DFT results

rock salt lanthanum antimonide (No. 225) by r2SCAN => energy of formation -1.53 eV/atom; vs experiment: formation enthalpy -261.1 kJ/mol (300 K, direct-reaction isoperibol calorimetry)